First-principles data

tetragonal Ca4CCl4 (space group I4/mmm, No. 139) by PET-OMAD-S (machine-learned potential) → formation energy from the elements -1.57 eV/atom
tetragonal HfSnSi2O8 (space group I-4m2, No. 119) by rSCAN (remark: doubtful: it includes the strain energy of another functional's geometry) → formation energy from the elements -2.86 eV/atom
cubic niobium stannide (Nb3Sn) (space group Pm-3m, No. 221), biaxial ε∥ = -0.5%, (111) plane by r2SCAN meta-GGA → average DOS within approximately ±0.2 eV of the Fermi level 0.942 states/eV per atom, E_strain 1.043 meV atom⁻¹, avg. in-plane stress (+ = tension) -1.516 GPa
GeSiO4 (space group C2) by DFT (PBE) → minimum distance from Si to its nearest neighbors 1.617 Å, maximum distance from Si to its first-shell neighbors 1.641 Å
tetragonal GeSiC2 (space group P-4m2, No. 115) by DFT-LDA → computed bandgap energy 1.44 eV
ScNi5 (space group P6/mmm), +2.4% biaxial strain in the (10-10) plane by SevenNet-0 (machine-learned potential) → E_strain 12.69 meV atom⁻¹, avg. in-plane stress (+ = tension) 6.449 GPa
rhombohedral Al8AsP3Sb4 (space group R3m, No. 160), uniaxially strained by +1% along [11-20] by SevenNet-0 (machine-learned potential) → volume 25.3 A^3/atom
rhombohedral TiMoCN (space group R3m, No. 160) by LDA (VWN) → average DOS within approximately ±0.2 eV of the Fermi level 0.397 states/eV per atom, ⟨vF⟩ 5.186 10⁵ m/s
monoclinic PtNi3Ge4 (space group Pm, No. 6), biaxial ε∥ = +0.75%, (100) plane by DFT (PBEsol) → volume 14.0 A^3/atom
rhombohedral NbW (space group R-3m, No. 166) by r2SCAN meta-GGA → average DOS within approximately ±0.2 eV of the Fermi level 1.042 states/eV per atom
monoclinic HfTi3S8 (space group Cm, No. 8) by HSE06 hybrid DFT → computed bandgap energy 0.90 eV
wurtzite HgTe (space group P63mc) by PET-MAD-S 1.6 (machine-learned potential) → GH 13.92 GPa, polycrystalline Young's modulus (Hill) 37.35 GPa, elastic stiffness c11 59.25 GPa, elastic stiffness c12 33.30 GPa, elastic stiffness c13 23.88 GPa, elastic stiffness c33 73.22 GPa; vs expt.: HgTe (F-43m): shear modulus 14.7 GPa, Young's modulus 39.4 GPa (290 K, Hill average from single-crystal stiffnesses)
trigonal zinc(II) sulfide (ZnS) (space group P3m1, No. 156) by Stillinger-Weber (force field) → volume 19.7 A^3/atom; vs expt.: ZnS (4-layer polytype, P63mc): volume 19.81 Å³/atom (diffraction)
B2 ruthenium monosilicide, uniaxially strained by -2% along [110] by PET-MAD-S 1.6 (machine-learned potential) (remark: without LO-TO splitting) → maximum zone-center phonon frequency (no LO-TO splitting) 283 cm-1
GeBi2Te4, sheet by DFT (PBE) (remark: doubtful) → electron affinity χ 4.31 eV
Sc3BTl (space group Pm-3m) by DFT (PBEsol) → average DOS within approximately ±0.2 eV of the Fermi level 0.906 states/eV per atom
tetragonal TiMoN (space group I-4m2, No. 119), uniaxially strained by +2% along [001] by WC → computed bandgap energy 0.00 eV
monoclinic MnZnS2 (space group Cm, No. 8) by DFT (PBEsol) → formation energy from the elements -0.65 eV/atom
rhombohedral Lu2ScAlO6 (space group R-3, No. 148), R-3-type order, 73% pairs of dissimilar atoms by DFT (PBEsol) → cell parameter a 5.435 Å, lattice constant c 13.13 Å, crystallographic density Dx 7.681 g/cm3, mean nearest-neighbor separation 1.980 Å
orthorhombic BST 50/50 (BaSrTi2O6) (space group Amm2, No. 38) by PET-MAD-S 1.6 (machine-learned potential) → volume 12.4 A^3/atom
trigonal InScNAs (space group P3m1, No. 156) by DFT-LDA → bulk modulus B0 89 GPa
monoclinic ZrPt2NiGe4 (space group Pm, No. 6) by r2SCAN meta-GGA → average DOS within approximately ±0.2 eV of the Fermi level 0.467 states/eV per atom
rhombohedral SnSi3O8 (space group R3m, No. 160) by HSE06@PBE → computed lowest direct bandgap 5.120 eV
CoCO3 (space group R-3c), spins ferromagnetic by DFT (PBE) → formation energy from the elements -1.12 eV/atom; vs expt.: CoCO3 (R-3c): formation enthalpy -713 kJ/mol (298 K)